Task: estimate the SevenNet-l3i5+D3(BJ) (machine-learned potential) result for TlSeO3F [P21/m].
Answer: average volume per atom 16.6 A^3/atom

Q: What does optB86b-vdW give for Zr2RuIn [P4/mmm]?
A: The average volume per atom is 19.7 A^3/atom.

Q: What does SevenNet-0+D3(BJ) (machine-learned potential) give for Al2Se5 [C2/m] (-2% [010] uniaxial strain)?
A: The average volume per atom is 24.6 A^3/atom.

Q: What does rVV10 give for TiZr3S5Se3 [P3m1]?
A: The average volume per atom is 23.6 A^3/atom.

Q: What does HSE06 give for NaCl-type barium monotelluride?
A: The average volume per atom is 43.7 A^3/atom.
As measured, it has a volume of 42.62 Å³/atom (diffraction).

Task: estimate the PET-OMAD-S (machine-learned potential) result for silicon(IV) selenide (SiSe2) [I-42d] (at 3 GPa).
Answer: average volume per atom 22.5 A^3/atom
As measured, SiSe2 (Ibam) at ambient pressure has a volume of 28.28 Å³/atom (diffraction).

Q: What does PBEsol give for Cs2LiAg3Cl4I2 [P1]?
A: The average volume per atom is 31.6 A^3/atom.

Q: What does r2SCAN give for Sn5Ge4Pb3 [Cm]?
A: The average volume per atom is 32.4 A^3/atom.

Task: estimate the r2SCAN result for Ca3SnSe4 [P4/mmm] (at 1 GPa).
Answer: average volume per atom 26.1 A^3/atom

Task: estimate the PET-MAD-S 1.6 (machine-learned potential) result for Si2CN4 [Aea2] (-2.4% uniaxial strain along [100]).
Answer: average volume per atom 12.9 A^3/atom

Q: What does WC give for ordered Mo1.5W1.5Pt [R32]?
A: The average volume per atom is 15.5 A^3/atom.

Q: What does vdW-DF2 give for ordered Sr0.5Ca0.5F2 [I41/amd]?
A: The average volume per atom is 15.7 A^3/atom.

Task: estimate the LC-ωPBE result for Ca2BiIO6 [R3].
Answer: average volume per atom 16.0 A^3/atom

Q: What does r2SCAN give for ZnHfN2 [P3m1] (+3% [0001] uniaxial strain)?
A: The average volume per atom is 12.2 A^3/atom.

Task: estimate the PBEsol result for SrPbTeO6 [P312].
Answer: average volume per atom 15.2 A^3/atom

Task: estimate the SCAN result for Ru2CuNi [P4mm].
Answer: average volume per atom 12.1 A^3/atom